We ran r2SCAN on orthorhombic Ag2GeSeS2 (space group No. 36) and found that its mean atomic volume is 23.5 A^3/atom. We ran r2SCAN on monoclinic Ca7CuPt2O12 (space group No. 5) and found that its mean atomic volume is 12.6 A^3/atom. In experiments on Ca7CuPt2O12 (C2), the volume is 12.37 Å³/atom (diffraction). We ran r2SCAN on monoclinic Eu2(CN2)Cl2 (space group No. 12) and found that its mean atomic volume is 20.5 A^3/atom. Experiment gives Eu2(CN2)Cl2 (C2/m) a volume of 20.79 Å³/atom (diffraction). When Tl2HgSnTe4 (space group I-42m) is calculated with r2SCAN+rVV10, the mean atomic volume is 32.5 A^3/atom. In experiments on Tl2HgSnTe4 (I-42m), the volume is 31.54 Å³/atom (175 K, diffraction).